Calculated properties

## SrB<sub>2</sub>HfO<sub>6</sub> [R-3c]
r²SCAN+D3(BJ) results
remark: doubtful: it includes the strain energy of another functional's geometry
formation enthalpy: -3.2 eV per atom

## ordered In<sub>1.5</sub>Ga<sub>0.5</sub>O<sub>3</sub> [R3]
LDA results
remark: doubtful: it includes the strain energy of another functional's geometry
formation enthalpy: -2.0 eV per atom

## AgZnInS<sub>3</sub> [Cm]
r2SCAN results
softest optical mode frequency at q = 0 (negative if unstable): 38.93 cm⁻¹

## NiSn [Pm-3m]
HSE06 results
cell volume per atom: 16 Å³ per atom
experiment: NiSn (P63/mmc): volume 18.18 Å³/atom (diffraction)

## K2LuTlI6 [R3]
r2SCAN results
softest optical mode frequency at q = 0 (negative if unstable): 28.97 cm⁻¹
mean high-frequency relative permittivity: 3.513
mean long-wavelength refractive index: 1.874
birefringence Δn (n<sub>e</sub> − n<sub>o</sub>): 0.003

## Pd<sub>3</sub>Cu [P6<sub>3</sub>/mmc]
PBEsol results
elastic stiffness constant C<sub>33</sub>: 301.5 GPa
elastic stiffness constant C<sub>44</sub>: 36.67 GPa
ν (Hill average): 0.378
longitudinal sound velocity v<sub>l</sub> (polycrystalline): 4.793 km s⁻¹
S-wave velocity of the polycrystalline material: 2.126 km s⁻¹
θ<sub>D</sub>^el: 297.5 K

## Ti<sub>4</sub>CoAg [P4/mmm]
r2SCAN results
formation enthalpy: -0.2 eV per atom

## ZnCdAs2O7 [Cc]
MS-PBEl results
remark: doubtful: it includes the strain energy of another functional's geometry
mixing enthalpy with respect to C2/c Zn<sub>2</sub>As<sub>2</sub>O<sub>7</sub> and C2/c Cd<sub>2</sub>As<sub>2</sub>O<sub>7</sub>: 12.99 meV atom⁻¹